DFT-PBEsol gives ordered Mg0.5Zn0.5O [P3m1, No. 156] a calculated VBM–CBM gap of 1.59 eV. In the lab, Mg0.5Zn0.5O (alloy, P63mc) shows a band gap of 4.5 eV (film).
DFT-PBE gives NiAs-type SnCu(10-10) (thickness t = 3.6 Å) (remark: doubtful) a mean density of states in a window of roughly ±0.2 eV centred on EF of 0.524 states/eV per atom.
r2SCAN+rVV10 gives ScCl3 [R-3, No. 148] a hole effective mass (harmonic mean over directions) of 1.640 m₀.
PET-OMAD-S+D3(BJ) (machine-learned potential) gives HfSn2Se6 [C2/m, No. 12] an enthalpy of formation of -0.64 eV atom⁻¹.
DFT (LDA) predicts that β-Sn has a mean density of states in a window of roughly ±0.2 eV centred on EF of 0.483 states/eV per atom and an average Fermi velocity of 12.50 10⁵ m/s.
DFT (LDA) predicts that VMo2GeSi5(010) [Cm, No. 8] (thickness t = 9.0 Å) (remark: doubtful) has an electron work function of 4.43 eV.
DFT-PBE predicts that NiZnSn8 [C222, No. 21] has a lowest optical phonon frequency at Γ (imaginary shown as negative) of 29.95 cm^-1.
DFT-r2SCAN gives a neutral missing O atom (V_O) (3-fold site) in cotunnite-type ThO2 (cell size N_atoms = 24) a mean radial displacement of the defect's first coordination shell (positive outward) of 0.054 Å and a greatest distance moved by any host atom of 0.077 Å.
r2SCAN+rVV10 gives Fe2CoNi(010) [Cm, No. 8] (thickness t = 5.0 Å) a magnetic moment per atom of 2.18 μB/atom.
DFT-PBE gives TiTaSi2 [Immm, No. 71] (remark: doubtful: it includes the strain energy of another functional's geometry) an enthalpy of formation of -0.39 eV atom⁻¹.
EAM (force field) predicts that Fe3Co2Pt [P2/m, No. 10] has a shear modulus (VRH average) of 78.30 GPa, a Hill-averaged Young's modulus of 209.9 GPa, an isotropic Poisson ratio (VRH) of 0.340, a polycrystalline longitudinal elastic wave velocity vl of 5.292 km/s, an aggregate shear-wave velocity VS of 2.603 km/s and a θD^el of 385.4 K.
EAM (force field) predicts that TaNiAl2 [I-4m2, No. 119] (remark: doubtful: it relaxed to a cell whose proportions differ from the given one's by over 8%) has a cell volume per atom of 15.2 Å^3/atom.
PET-OMat-S+D3(BJ) (machine-learned potential) gives a freestanding sheet of HfSSe [Cm, No. 8] (thickness 1 layer) a cleaving energy of 0.40 J/m².
DFT-PBE predicts that neutral vanadium on the Mo site in VMoCo2Si2 [P-4m2, No. 115] (relative to the pure elements, supercell of 24 atoms) has an E_form of -1.08 eV.
DFT-PBE gives α-cristobalite-like CO2(001) (thickness t = 9.9 Å) a ⟨dNN⟩ of 1.339 Å, an extent of the slab's atomic coordinates along the surface normal of 9.957 Å and a min. internuclear distance of 1.185 Å.
DFT-PBEsol predicts that Ga5PAs2Sb2 [R3m] has a cell volume per atom of 24.4 Å^3/atom.